Experiment gives SnO2 (P42/mnm) a band gap of 3.8 eV (rutile, powder, UV-vis-NIR diffuse reflectance).
Q: What does HSE06 give for rutile SnO2 (P42/mnm)?
A: The calculated E_g is 2.39 eV.

Task: estimate the HSE06@PBE result for an isolated sheet of AlNbAs2Br2.
Answer: calculated E_g 1.09 eV